Calculated properties

LiCo4GaO8 (F-43m, #216) by r²SCAN+U -> formation energy -1.56 eV per atom
NaAg3Si2O6 (Pca21, #29) by r²SCAN+rVV10 -> formation energy -1.82 eV per atom
KAg3Sn4Ge3Si3As12 (P1, #1) by r²SCAN+rVV10 -> formation energy -0.11 eV per atom
MnAg2 (Immm, #71) by r²SCAN -> formation energy 0.03 eV per atom
Pd19Pt2Au6O30 (Immm) by r²SCAN -> formation energy -0.47 eV per atom
wurtzite AlSb (P63mc, #186) by r²SCAN -> formation energy -0.26 eV per atom; vs observed: AlSb (zincblende, F-43m): formation enthalpy = -50.4 kJ/mol (298.15 K)
Cs4LiSn8TeI2Cl17 (P1, #1) by HSEsol -> formation energy -1.27 eV per atom
InGa3As4 (P-43m) by r²SCAN -> formation energy -0.42 eV per atom
Be7B3 (Im-3m, #229) by r²SCAN -> formation energy 0.15 eV per atom
RuTeSe (P213, #198) by r²SCAN+rVV10 -> formation energy -0.47 eV per atom
LaGaO3 (Pm-3m, #221) by r²SCAN -> formation energy -2.93 eV per atom
SiB4O8 (C2, #5) by r²SCAN -> formation energy -2.60 eV per atom
HgZn3Sb8 (P21) by r²SCAN -> formation energy -0.05 eV per atom
InGa3Al3 (I4mm, #107) by r²SCAN -> formation energy 0.10 eV per atom
CdAs2 (Pna21, #33) by r²SCAN -> formation energy -0.14 eV per atom; vs observed: CdAs2 (I4122): formation enthalpy = -23.4 kJ/mol (emf of a molten-salt cell)
Sc2W3O12 (Pbcn, #60) by r²SCAN -> formation energy -2.79 eV per atom; vs observed: formation enthalpy = -4657 kJ/mol, or -2.839 eV/atom
MoCoB (Pnma, #62) by r²SCAN -> formation energy -0.38 eV per atom
Mn2CoNi (Fm-3m) by r²SCAN -> formation energy -0.25 eV per atom
Hf2CN (P4/mmm, #123) by r²SCAN -> formation energy -1.56 eV per atom
RbB2AsO6 (Pna21, #33) by r²SCAN -> formation energy -2.12 eV per atom
LuScO3 (R-3, #148) by HSE06+D3 -> formation energy -3.75 eV per atom
GaAlGe2Si4Te2 (R3m) by r²SCANh -> formation energy -0.18 eV per atom
ZnGaNbW2O8 (Cmc21, #36) by HSE -> formation energy -1.99 eV per atom
Zr (Fm-3m, #225) by r²SCAN -> formation energy 0.07 eV per atom